Computed values

[RPA@r2SCAN] SiSe2 (I4/mcm): energy relative to the I-42d structure = 18.04 meV/atom
[HISS] Ti₂MoNi (No. 65): volume = 14 Å³/atom
[DFT (PBEsol)] MnCr₂Te₄ (No. 2): longitudinal speed of sound in a polycrystal = 3.473 km/s, transverse speed of sound in a polycrystal = 1.966 km/s, elastic Debye temperature = 229.7 K
[hybrid DFT (HSE06)] TaIr₇ (No. 225): formation energy = -0.4 eV/atom
[B3LYP] WSSe (R3m), +1.5% biaxial strain in the (0001) plane, other dimensions held: computed band gap = 1.7 eV [experiment: WSSe (R3m): optical gap = 1.77 eV (film, 1 layer, 295 K, micro-photoluminescence peak)]
[DFT (r2SCAN)] CoPt8 (I4/mmm): lattice constant a = 8.307 Å, lattice constant c = 3.898 Å, density = 20.00 g/cm³, mean distance to the nearest neighbour = 2.717 Å, shortest distance from Co to its first shell of neighbours = 2.728 Å, longest distance from Co to its first shell of neighbours = 2.732 Å
[DFT (r2SCAN)] Zr₆CuIn (No. 200): formation energy = -0.1 eV/atom
[MACE-MPA-0 (machine-learned potential)] La6MnZnN2 (I4/mmm), -2.4% biaxial strain in the (110) plane: volume = 24 Å³/atom
[SevenNet-l3i5 (machine-learned potential)] NiAgIn₄ (No. 123): lowest optical phonon at the zone centre (negative if imaginary) = 52.81 cm⁻¹
[DFT (PBEsol)] LuInSe₂ (No. 160): shear modulus (Hill average) = 23.75 GPa, Young's modulus (Hill average) = 60.23 GPa, elastic constant C11 = 71.01 GPa, elastic constant C12 = 23.87 GPa, elastic constant C13 = 27.88 GPa
[r2SCAN+rVV10] Ta₂Nb₃Mn (No. 166): formation energy = 0.1 eV/atom
[PET-OMAD-S (machine-learned potential)] BiSbS3 (P21/m): volume = 25 Å³/atom
[PET-MAD-S 1.6 (machine-learned potential)] W₂Rh₂CuAl₃ (No. 99): shear modulus (Hill average) = 74.46 GPa, Young's modulus (Hill average) = 196.8 GPa, elastic constant C11 = 226.5 GPa, elastic constant C12 = 195.5 GPa, elastic constant C13 = 124.0 GPa, elastic constant C33 = 311.4 GPa
[hybrid DFT (HSE06)] In₃Al₃As₄Sb₂ (No. 8): computed band gap = 0.6 eV
[rVV10] Nb2CP2 (C2/m) (remark: without LO-TO splitting): highest zone-center phonon = 594 cm-1
[SCAN+rVV10] NbAl3 (Pm-3m): density of states within about 0.2 eV of the Fermi level = 0.488 states/eV per atom, mean Fermi velocity = 5.523 10⁵ m/s